DFT results

## triclinic CuWO4 (P-1)
r²SCAN+U results
volume: 11 Å³/atom
experiment: volume = 11.02 Å³/atom (diffraction)